Calculated properties

PdBi (Pm-3m)
functional: r²SCAN
formation energy from the elements: -0.2 eV atom⁻¹

NbN (Fm-3m)
functional: r²SCAN
B0: 326 GPa
experiment: bulk modulus 319 GPa (on a polycrystal)

AgRu2Pu3 (P4/mmm, no. 123)
functional: PBE
atomic volume: 21 Å^3/atom

PtCs6Te2 (Fm-3m, no. 225)
functional: PBE
net spin moment: 0.0 Bohr magnetons per atom

MnLaB4C (Cmmm, no. 65)
functional: r²SCAN
formation energy from the elements: -0.4 eV atom⁻¹

LiAg4As2 (R-3m)
functional: r²SCAN
calculated density: 7.62 g cm⁻³
energy relative to competing phases: 93 meV/atom
E_coh: 2.76 eV atom⁻¹
total DOS at the Fermi energy: 0.32 per eV per atom

Rh3ZnAl2 (P-3m1)
functional: r²SCAN
calculated density: 8.98 g cm⁻³
energy relative to competing phases: -4 meV/atom
E_coh: 5.14 eV atom⁻¹
total DOS at the Fermi energy: 0.20 per eV per atom

La2BrCl2 (R3m, no. 160)
functional: HSEsol
site magnetic moment (max.): 0.07 μ_B
magnetic polarization J: 0.03 T

W2Cs3Cl9 (R3m, no. 160)
functional: r2SCAN+U
calculated density: 4.21 g cm⁻³
energy relative to competing phases: -12 meV/atom

CsCaSb (P4/nmm)
functional: r2SCAN+rVV10
formation energy from the elements: -1.0 eV atom⁻¹

LuHf2TaO8 (P1)
functional: r²SCAN
atomic volume: 12 Å^3/atom

V2O3F (Imma, no. 74)
functional: r2SCAN+U
computed smallest valence-to-conduction band separation at the same k-point: 0.53 eV

Tl3VO4 (P213)
functional: r²SCAN
computed electronic band gap: 3.1 eV

Al2SiO2N2 (P21/m)
functional: AFQMC on cohesion (against r2SCAN)
ΔE_coh (AFQMC − DFT): 0.01 eV atom⁻¹

NaKS2O7 (P1, no. 1)
functional: r²SCAN
atomic volume: 15 Å^3/atom
experiment: NaKS2O7 (P-1): volume 14.00 Å³/atom (diffraction)

In2SiF6 (Fm-3m, no. 225)
functional: r²SCAN
atomic volume: 17 Å^3/atom

potassium dithiomolybdate (C2/c, no. 15)
functional: r2SCAN+rVV10
VB-edge O(p) orbital fraction: 2 %

ZnMgB2O5 (P-1, no. 2)
functional: r2SCAN+rVV10
atomic volume: 9 Å^3/atom

Co2YEuO6 (Pmc21, no. 26)
functional: r²SCAN
calculated density: 7.24 g cm⁻³
energy relative to competing phases: 2 meV/atom
E_coh: 5.71 eV atom⁻¹

Bi2O3 (P21/m)
functional: r2SCAN+rVV10
computed smallest valence-to-conduction band separation at the same k-point: 2.31 eV
experiment: Bi2O3 (β, tetragonal, P-421c): band gap 2.58 eV

HgAsP (R3, no. 146)
functional: HSE06
computed electronic band gap: 1.1 eV

PbRh (P-62m, no. 189)
functional: r²SCAN
computed electronic band gap: 0.0 eV

Ca2AgFeO6 (P21/c)
functional: r2SCAN+U
site magnetic moment (max.): 3.55 μ_B
magnetic polarization J: 0.00 T
magnetic energy difference ΔE = E_other − EFM (lowest-energy other order): -160 meV per magnetic atom

AuTa (P4/nmm, no. 129)
functional: PBE
computed electronic band gap: 0.0 eV